Crystal  Space group  Case  measured  Theory  Remark  Result
CdHgSSe  P3m1, no. 156  -  -  HISS  -  computed E_g^dir 0.875 eV; harmonic mean of the directional hole effective masses 0.253 m₀
RbAg2H2F  I4/mmm  -  -  HSE06  -  computed VBM–CBM gap 2.17 eV
InAlS3  R3c  -  -  LDA  -  harmonic mean of the directional hole effective masses 0.637 m₀
InGaP2  P3m1, no. 156  -2.25% uniaxial strain along [1-100]  -  PBEsol  -  total energy per atom referenced to zero strain 3.980 meV per atom; uniaxial stress (tension positive) -2.365 GPa
In4NP3  R3m, no. 160  +1% biaxial strain in the (0001) plane  -  r2SCAN  -  out-of-plane strain ε_⊥ for the (0001) orientation -0.596 %
Ca2Cd3Se4Te  Cm  -  -  SevenNet-l3i5 (machine-learned potential)  -  Debye temperature from elastic wave velocities 223.7 K
Mg3ZnTe4  P-43m  -  -  PBEsol  -  V/N 32.0 Å3/atom
Hf2SnGeO8  Cmmm  -  -  PBEsol  -  low-frequency dielectric constant 18.7
MoAl5  Amm2, no. 38  -  MoAl5 (R-3c): volume = 15.47 Å³/atom (diffraction)  LDA  -  V/N 15.2 Å3/atom
YZn5  P6/mmm  -  volume = 17.00 Å³/atom (diffraction)  r2SCAN  -  V/N 16.5 Å3/atom
La2InSn  P4/mmm, no. 123  on the lattice of La2InGa  -  r2SCAN  -  computed VBM–CBM gap 0.00 eV
SO2  Aea2, no. 41  -  highest zone-centre phonon = 1322 cm⁻¹ (infrared absorption)  rev-vdW-DF2  without LO-TO splitting  maximum zone-center phonon frequency (no LO-TO splitting) 1235 1/cm
SrOs2O6  P-31m, no. 162  +1.5% biaxial strain in the (0001) plane  -  r²SCANh  -  total energy per atom referenced to zero strain 5.572 meV per atom; average in-plane stress (σ_xx + σ_yy)/2 (tensile > 0) 4.400 GPa
LiCd2GaO4  I-42m  -  -  HISS  -  electron band mass 0.33 m₀
Hf2CuRh  P4/mmm, no. 123  -  -  r2SCAN  -  computed VBM–CBM gap 0.00 eV
MgGa2O4  Cmcm, no. 63  -  MgGa2O4 (spinel, Fd-3m): density = 5.298 g/cm³ (X-ray density)  r2SCAN  -  a 2.874 Å; lattice parameter b 9.520 Å; c 9.589 Å; D_calc 5.766 g cm⁻³; average nearest-neighbour interatomic distance 1.969 Å
Ge2Bi2Te5  R3m, no. 160  -  -  rev-vdW-DF2  without LO-TO splitting  maximum zone-center phonon frequency (no LO-TO splitting) 174 1/cm
AgCu2Al  I-4m2, no. 119  -  -  LDA  -  DOS near E_F (about ±0.2 eV) 0.302 states/eV per atom; mean magnitude of the group velocity on the Fermi surface 9.869 10⁵ m/s
InAl4GaN6  Cm  -  -  r2SCAN  -  electron band mass 0.28 m₀
TiCu2Ag  P4mm  -  -  r2SCAN  -  DOS near E_F (about ±0.2 eV) 0.762 states/eV per atom; mean magnitude of the group velocity on the Fermi surface 3.782 10⁵ m/s; polarization-averaged intraband plasma energy 5.071 eV; intraband plasma frequency ω_p (E ∥ ab) 5.388 eV; intraband plasma energy for polarisation parallel to the c axis 4.368 eV; ρ × λ (directional average) 8.831 10⁻¹⁶ Ω m²
Li2TlInI4  P2/m  -  -  r2SCAN  -  E_form -1.09 eV atom⁻¹
ScInCO  R-3m, no. 166  -  -  PBEsol  -  softest optical mode frequency at q = 0 (negative if unstable) 67.72 1/cm
TiAu4  I4/m, no. 87  +0.8% biaxial strain in the (110) plane  -  r²SCAN+D3(BJ)-ATM  -  V/N 16.9 Å3/atom
SrAl2O4  P6322  -  -  r2SCAN  -  electron band mass 0.45 m₀
In5N4As  Imm2  -  -  HSE06  -  E_form 0.11 eV atom⁻¹
TiMoN  P4/mmm, no. 123  -  -  PBEsol  -  ρ × λ (directional average) 5.990 10⁻¹⁶ Ω m²; resistivity–mean free path product in the basal plane 5.415 10⁻¹⁶ Ω m²; c-axis resistivity–mean free path product 7.606 10⁻¹⁶ Ω m²; ν_VRH 0.334; v_L (polycrystal) 7.460 km s⁻¹; speed of sound (shear waves, polycrystal) 3.727 km s⁻¹
La3Bi6SbAs2  C2/m, no. 12  +1% biaxial strain in the (010) plane  -  r2SCAN  -  softest optical mode frequency at q = 0 (negative if unstable) 16.98 1/cm
PdGa5  P-62m, no. 189  -  PdGa5 (I4/mcm): band gap = 0 eV (a metal, no gap)  HSE06  -  computed VBM–CBM gap 0.00 eV
MoN2  P6422, no. 181  -  -  r2SCAN  -  Γ-point frequency of the computational cell's topmost phonon branch 1130 1/cm
LiAgGa2Se4  I-4  -  Li0.5Ag0.5GaSe2 (alloy, I-42d): band gap = 2.2 eV  DD-RSH-CAM  -  computed E_g^dir 2.779 eV
RhNi2AgAl4  P4/mmm, no. 123  -  -  HSE06  -  E_form -0.63 eV atom⁻¹
Ba4AgAu3As2P2  Imm2, no. 44  -  -  PET-OMat-S (machine-learned potential)  -  speed of sound (shear waves, polycrystal) 1.986 km s⁻¹; Debye temperature from elastic wave velocities 218.1 K